Calculated properties

orthorhombic CoNiB [Ima2] by optB88-vdW -> average DOS within approximately ±0.4 eV of the Fermi level 1.151 states/eV per atom, spin polarization ratio near the Fermi energy -13.28 %, maximum spin magnetic moment on a single atom 0.238 Bohr magnetons
trigonal Mo<sub>3</sub>TaS<sub>6</sub>Se<sub>2</sub> [P3m1] by PBE+D3(BJ) -> average DOS within approximately ±0.4 eV of the Fermi level 0.180 states/eV per atom
monoclinic Al<sub>4</sub>As<sub>2</sub>PSb [Cm] by PBE -> avg. distance from As to its 4 NNs 2.494 angstrom, avg. distance from P to its 4 NNs 2.436 angstrom
rutile CrO2 [P42/mnm] by r²SCAN -> average DOS within approximately ±0.2 eV of the Fermi level 0.167 states/eV per atom, spin polarization ratio near the Fermi energy 100 %, maximum spin magnetic moment on a single atom 2.242 Bohr magnetons
orthorhombic Ti<sub>3</sub>CN<sub>2</sub> [Immm] by PBEsol -> lattice parameter a 2.992 angstrom, cell length b 4.227 angstrom, c-axis lattice parameter 8.997 angstrom, calculated density 5.359 g cm⁻³, average nearest-neighbor distance 2.110 angstrom, shortest interatomic distance 2.107 angstrom
cubic Au [Fm-3m] by SevenNet-l3i5 (machine-learned potential) -> atomic volume 18.1 Å3/atom [expt.: volume 16.88 Å³/atom (293 K, diffraction)]
trigonal LiAgI<sub>2</sub>O<sub>6</sub> [P3] by PBE -> low-frequency dielectric constant 8.2
trigonal InGaNSb [P3m1], (11-20) facet, 7.7 Å thin film by PBEsol -> average nearest-neighbor distance 2.132 angstrom, separation of the film's two opposite outermost atomic planes 7.337 angstrom, shortest interatomic distance 1.848 angstrom
cubic Mg<sub>4</sub>TeSe<sub>3</sub> [P-43m], neutral native magnesium interstitial (Mg<sub>i</sub>), calculated in a cell of 32 atoms by SCAN -> calculated widest gap in the density of states around E<sub>F</sub> 1.698 eV, calculated HOMO-LUMO energy gap ΔE<sub>HL</sub> 1.121 eV
orthorhombic CoFe [Cmmm], (010) facet, 10.1 Å thin film by EAM (force field) -> surface energy γ 1.78 J m-2
monoclinic PtPdSi [C2/m] by PBEsol -> lattice parameter a 7.061 angstrom, cell length b 3.940 angstrom, c-axis lattice parameter 7.082 angstrom
MgO [F-43m], (110) surface, 21.2 Å film by PBE -> surface energy γ 1.32 J m-2 [expt.: MgO (Fm-3m): mean surface energy 1 J/m² (298 K)]